DFT results

Ni12AlSb3 (P4/mmm)
functional: HSEsol
volume: 11.7 Å³/atom

lutetium tantalate (I41/a)
functional: r²SCAN
volume: 11.9 Å³/atom
measured: LuTaO4 (P2/c): volume = 11.92 Å³/atom (diffraction)